Calculated properties

Compound  Symmetry  Case  Method  Remark  Result  experimental value
Nb2SiGeSe2  P-4m2, #115  -  LDA  -  mean density of states in a window of roughly ±0.4 eV centred on EF 0.468 states/eV per atom  -
ZrTaPd10  C2/m, #12  -  LDA  -  mean density of states in a window of roughly ±0.4 eV centred on EF 0.516 states/eV per atom  -
LaNi3Cu2  P6/mmm, #191  -  HSE06  -  mean density of states in a window of roughly ±0.4 eV centred on EF 0.354 states/eV per atom  -
NbV2S3  R32  -  PBEsol  -  mean density of states in a window of roughly ±0.4 eV centred on EF 0.719 states/eV per atom; GH 118.4 GPa; Hill Young's modulus EH 293.7 GPa; largest normal-mode wavenumber at the simulation cell's Brillouin-zone center 423.0 cm-1; alloy formation enthalpy from the P-6m2 parent compounds NbS and VS 26.12 meV per atom; isotropic Poisson ratio (VRH) 0.240  -
Ag4SiGeSe6  Cm  on the lattice of Ag4SiGeS6  PBEsol  -  mean density of states in a window of roughly ±0.4 eV centred on EF 0.118 states/eV per atom  -
YNiAl2  P4/mmm, #123  -  HSE06  -  mean density of states in a window of roughly ±0.4 eV centred on EF 0.493 states/eV per atom  -
HfTi2C2  Immm  -  HSE06  -  mean density of states in a window of roughly ±0.4 eV centred on EF 0.385 states/eV per atom; largest normal-mode wavenumber at the simulation cell's Brillouin-zone center 668.6 cm-1  -
Sr2Mg3Ga  R-3m, #166  -  HSE06  -  mean density of states in a window of roughly ±0.4 eV centred on EF 0.579 states/eV per atom; largest normal-mode wavenumber at the simulation cell's Brillouin-zone center 259.8 cm-1  -
Sr3FeCu2O6  C2/m, #12  -  PBEsol  -  mean density of states in a window of roughly ±0.4 eV centred on EF 0.174 states/eV per atom; electron spin polarization in an energy window around EF -23.88 %; GH 61.17 GPa; Hill Young's modulus EH 156.7 GPa; maximum local spin moment 2.513 Bohr magnetons; isotropic Poisson ratio (VRH) 0.281  -
Pt3TeS2Se3  Cm, #8  -  rVV10  -  mean density of states in a window of roughly ±0.4 eV centred on EF 0.279 states/eV per atom  -
BaSr3Pd4Ag2  C2, #5  -  GAM  -  mean density of states in a window of roughly ±0.4 eV centred on EF 0.426 states/eV per atom; alloy formation enthalpy from the Immm parent compounds Sr2Pd2Ag and Ba2Pd2Ag 3.309 meV per atom  -
NiAs-type PtSn  P63/mmc, #194  -  WC  -  mean density of states in a window of roughly ±0.4 eV centred on EF 0.392 states/eV per atom  -
TaNbPt2Pd8  C2/m, #12  +4.5% uniaxial deformation along [100]  LDA  -  mean density of states in a window of roughly ±0.4 eV centred on EF 0.655 states/eV per atom  -
Sr2PdPtP2  Pc  -  r²SCAN+D3(BJ)-ATM  -  mean density of states in a window of roughly ±0.4 eV centred on EF 0.406 states/eV per atom  -
Ca4PdPtAu2P4  Imm2, #44  -  r²SCAN  doubtful  mean density of states in a window of roughly ±0.4 eV centred on EF 0.252 states/eV per atom  -
Ta2VAlN2  P4/nmm, #129  -  LDA  -  mean density of states in a window of roughly ±0.4 eV centred on EF 0.418 states/eV per atom  -
La4Pd3O8  I4/mmm, #139  -  TM  -  mean density of states in a window of roughly ±0.4 eV centred on EF 0.157 states/eV per atom  -
Ca2FeN2  C2/m, #12  -  SOGGA  not the ground state  mean density of states in a window of roughly ±0.4 eV centred on EF 0.380 states/eV per atom; electron spin polarization in an energy window around EF -3.04 %; maximum local spin moment 1.541 Bohr magnetons  -
Hg3Ga3SbAs2Te3  Cm, #8  -  r²SCAN+SOC  -  mean density of states in a window of roughly ±0.4 eV centred on EF 0.055 states/eV per atom  -
GaSbSeTe2  Cm  -  rVV10  -  mean density of states in a window of roughly ±0.4 eV centred on EF 0.256 states/eV per atom  -
WNi3MgZn  I4/mmm, #139  -  LDA  -  mean density of states in a window of roughly ±0.4 eV centred on EF 0.540 states/eV per atom  -
SnSi3CGe3  Pm  -  r²SCAN  -  mean density of states in a window of roughly ±0.4 eV centred on EF 0.117 states/eV per atom; largest normal-mode wavenumber at the simulation cell's Brillouin-zone center 611.5 cm-1  -
eta-Mn3N2  I4/mmm  -  r²SCAN  -  mean density of states in a window of roughly ±0.4 eV centred on EF 0.306 states/eV per atom; maximum local spin moment 3.538 Bohr magnetons  ordered moment = 3.4 μB (for Mn, 11 K, neutron powder diffraction)
Ti8PbGe3  Imm2  at 7.5 GPa  PBEsol  -  mean density of states in a window of roughly ±0.4 eV centred on EF 0.777 states/eV per atom  -
VWMo2S6Se2  P1  -  HSE06+D3(BJ)  -  mean density of states in a window of roughly ±0.4 eV centred on EF 0.243 states/eV per atom; alloy formation enthalpy from the Cm parent compounds WMoS3Se and VMoS3Se 2.262 meV per atom  -
Zr3ScIn2Al2  I4mm, #107  -  PBEsol  -  mean density of states in a window of roughly ±0.4 eV centred on EF 0.745 states/eV per atom; GH 54.15 GPa; Hill Young's modulus EH 137.5 GPa; largest normal-mode wavenumber at the simulation cell's Brillouin-zone center 313.7 cm-1; alloy formation enthalpy from the P4/mmm parent compounds Zr2InAl and Sc2InAl 8.767 meV per atom; isotropic Poisson ratio (VRH) 0.270  -
Cu2AuBiSe4  I-42m, #121  -  PBEsol  -  mean density of states in a window of roughly ±0.4 eV centred on EF 0.586 states/eV per atom; GH 11.88 GPa; Hill Young's modulus EH 33.65 GPa; elastic modulus C11 73.24 GPa; elastic modulus C12 63.62 GPa; elastic modulus C13 61.47 GPa  -
Ba3CaZn4Ge4  C2/m, #12  -  PBEsol  -  mean density of states in a window of roughly ±0.4 eV centred on EF 0.352 states/eV per atom; GH 31.21 GPa; Hill Young's modulus EH 76.93 GPa; largest normal-mode wavenumber at the simulation cell's Brillouin-zone center 213.8 cm-1; alloy formation enthalpy from the P63/mmc parent compounds BaZnGe and CaZnGe 16.00 meV per atom; isotropic Poisson ratio (VRH) 0.232  -
LiIrNiGa  Imm2, #44  -  BEEF-vdW  -  mean density of states in a window of roughly ±0.4 eV centred on EF 0.401 states/eV per atom  -
TaCoRh  C2/m, #12  -  HSE06  -  mean density of states in a window of roughly ±0.4 eV centred on EF 0.419 states/eV per atom  -
Zr3PdAu5Al3  Imm2  -  r²SCAN  -  mean density of states in a window of roughly ±0.4 eV centred on EF 0.292 states/eV per atom; largest normal-mode wavenumber at the simulation cell's Brillouin-zone center 248.0 cm-1  -
PtPd2Al  Fmmm, #69  -  LDA  -  mean density of states in a window of roughly ±0.4 eV centred on EF 0.556 states/eV per atom  -